Calculated properties

ZrMo₂O₈ (C2/c) by r2SCAN+rVV10 => V/N 12.9 Å³/atom; vs measured: volume 13.00 Å³/atom (diffraction)